| formula | symmetry | system | theory | remark | result | experimental value |
|---|---|---|---|---|---|---|
| HfVSe4 | No. 65 | +3% uniaxial strain along [100], other dimensions held | HSE06 hybrid DFT | - | calculated band-gap energy 0.00 eV | - |
| Hf4TiWSi2O16 | No. 115 | - | PET-OMat-S (machine-learned potential) | - | C11 179.4 GPa; C12 254.3 GPa; C13 141.8 GPa; C33 364.3 GPa; C44 -74.82 GPa | - |
| Li6NCl3 | No. 87 | - | PET-OMat-S (machine-learned potential) | - | average volume per atom 15.8 A^3/atom | - |
| Li3VO4 | No. 62 | +1.5% uniaxial strain along [001] | DFT (PBEsol) | - | average volume per atom 10.8 A^3/atom | unstrained Li3VO4 (Pmn21): volume 10.65 Å³/atom (diffraction) |
| Zr2SnPtS8 | No. 15 | - | DFT (PBE) | - | isotropic shear modulus μ (Hill approximation) 20.55 GPa; Hill-averaged Young's modulus 51.36 GPa; max. Γ phonon freq. (computed cell) 322.1 cm⁻¹; energy per atom referenced to the C2/m-ordered phase with 67% unlike pairs -6.652 meV per atom | - |
| SnSi5C6 | No. 156 | -3.6% biaxial strain in the (10-10) plane | DFT (PBEsol) | - | total energy per atom referenced to zero strain 47.73 meV per atom; average in-plane stress (tensile positive) -19.73 GPa | - |
| CoNi2Pd | I-4m2 | - | DFT (PBEsol) | - | average volume per atom 11.5 A^3/atom | - |
| MgZnNBr | No. 160 | at 1 GPa | r2SCAN+D3(BJ) | - | average volume per atom 14.6 A^3/atom | - |
| ordered Ga0.5Al0.5N | No. 156 | +2% uniaxial strain along [1-100], other dimensions held | GLLB-SC | - | direction-averaged hole mass m_h (harmonic mean) 0.690 m_e | - |
| ordered Ge0.25Si0.75O2 | No. 5 | -0.75% biaxial strain in the (001) plane | rigid-ion Morse (force field) | - | total energy per atom referenced to zero strain 0.211 meV per atom; average in-plane stress (tensile positive) -0.327 GPa | - |
| NbVO5 | No. 8 | +2.25% shear strain between [010] and [100] | r2SCAN meta-GGA | - | total energy per atom referenced to zero strain 0.498 meV per atom; shear stress σ_s 0.552 GPa | - |
| 3R-MoSSe | No. 160 | +2% biaxial strain in the (0001) plane | GW (G₀W₀@PBE) | - | calculated band-gap energy 0.95 eV | MoSSe (Janus 1H monolayer, P3m1): optical gap 1.75 eV (monolayer, 77 K, photoluminescence) |
| Zn2SeTe | P3m1 | +3% biaxial strain in the (0001) plane | PBE+U | - | average volume per atom 27.4 A^3/atom | - |
| As2S3 | - | freestanding sheet, +2% uniaxial strain in its plane, at right angles to a shortest lattice vector | DFT (PBEsol) | - | EA 3.91 eV | - |
| B2 NiAl | No. 221 | - | DFT (PBE) | without LO-TO splitting | highest optical phonon frequency at Γ 293 cm⁻¹ | - |
| ordered AlAs0.75Sb0.25 | No. 8 | - | PBEsol+D3 | - | direction-averaged hole mass m_h (harmonic mean) 0.208 m_e | - |
| ScIn2GaO6 | R3 | -1% biaxial strain in the (0001) plane | DFT (PBE) | - | conduction-band effective mass 0.27 m_e | - |
| ordered W0.5Mo0.5Te2 | No. 164 | -1.5% biaxial strain in the (0001) plane | rev-vdW-DF2 | - | average volume per atom 24.8 A^3/atom | - |
| GeSi3 | Fmm2 | +2% biaxial strain in the (100) plane | DFT (PBE) | - | largest Ge–ligand distance in the first coordination shell 2.490 Å; out-of-plane strain ε_⊥ for the (100) orientation -0.798 % | - |
| MoTiN2 | No. 187 | - | PET-MAD-S 1.6 (machine-learned potential) | - | lowest optical-branch frequency at the BZ center (negative for an imaginary mode) 193.8 cm⁻¹ | - |
| GeSi11 | No. 8 | +3.6% biaxial strain in the (001) plane, other dimensions held | DFT (PBEsol) | - | calculated E_g^dir 0.764 eV | - |
| ordered Ta0.5Nb0.5C | No. 166 | +2.25% biaxial strain in the (0001) plane | DFT-LDA | - | average volume per atom 11.0 A^3/atom | - |
| Na3BrI2 | No. 123 | - | DFT-LDA | doubtful; without LO-TO splitting | highest optical phonon frequency at Γ 214 cm⁻¹ | - |
| RuCo | P3m1 | -1% biaxial strain in the (0001) plane | PET-OMat-S (machine-learned potential) | - | total energy per atom referenced to zero strain 3.635 meV per atom; average in-plane stress (tensile positive) -4.783 GPa | - |
| Mo6PbS8 Chevrel phase | - | - | GFN1-xTB (tight binding) | - | average volume per atom 19.8 A^3/atom | volume 18.63 Å³/atom (diffraction) |
| Ge2AlTaO6 | No. 123 | - | DFT (PBEsol) | doubtful | direction-averaged hole mass m_h (harmonic mean) 0.443 m_e | - |
| GdPt2P2 | No. 129 | - | PBE+U | - | largest local magnetic moment (spin contribution) 6.900 Bohr magnetons | - |
| AlScCl6 | No. 146 | - | revPBE | - | conduction-band effective mass 2.23 m_e | - |
| YLuSi2O7 | No. 5 | - | PET-MAD-S 1.6 (machine-learned potential) | - | average volume per atom 12.8 A^3/atom | - |
| HfMoO5 | No. 107 | - | AM05 | - | calculated band-gap energy 0.94 eV | - |
| NaCl-type CdS | - | - | DFT (PBEsol) | - | compression modulus 85 GPa | CdS (P63mc): bulk modulus 64.3 GPa |
| bcc Nb | - | - | DFT (PBEsol) | - | DOS within ~0.2 eV of E_F 1.478 states/eV per atom; average Fermi velocity 5.736 10⁵ m/s | - |